DFT results

Task: estimate the DFT (LDA) result for In4SbAs2P (space group P-42m).
Answer: bulk modulus 58 GPa

Q: What does DFT (PBEsol) give for GeO₄Sn (space group Pmmm, no. 47)?
A: The bulk modulus is 204 GPa.

Q: What does DFT (LDA) give for Ge₂InScTe₅ (space group P3m1, no. 156)?
A: The bulk modulus is 39 GPa.

Q: What does DFT (PBE) give for K₄MnTe₄Zn (space group I222, no. 23)?
A: The bulk modulus is 18 GPa.

Task: estimate the PET-MAD-S 1.6 (machine-learned potential) result for Hg₂S₃Zn (space group Imm2, no. 44).
Answer: bulk modulus 60 GPa

Q: What does DFT (PBE) give for GaIn₃Sb₄ (space group Cm, no. 8)?
A: The bulk modulus is 38 GPa.

Task: estimate the DFT (PBEsol) result for chalcopyrite silver indium ditelluride.
Answer: bulk modulus 44 GPa
In experiments on AgInTe2 (I-42d), the bulk modulus is 34.01 GPa (powder).

Task: estimate the DFT (PBEsol) result for CNbTa (space group P3m1, no. 156).
Answer: bulk modulus 254 GPa

Task: estimate the SevenNet-0 (machine-learned potential) result for Nb₂O₁₆SbTaY₄ (space group C2, no. 5).
Answer: bulk modulus 138 GPa

Q: What does MEAM (force field) give for Fe₃Mn₂ (space group C2/m, no. 12)?
A: The bulk modulus is 153 GPa.
Experimentally, Fe3Mn2 (alloy, Fm-3m) has a bulk modulus of 123 GPa (293 K, ultrasonic pulse-echo overlap).

Q: What does DFT (PBE) give for N₂TiZr₃ (space group Amm2, no. 38)?
A: The bulk modulus is 179 GPa.

Q: What does DFT (LDA) give for SnSiGe2 (space group P-4m2)?
A: The bulk modulus is 69 GPa.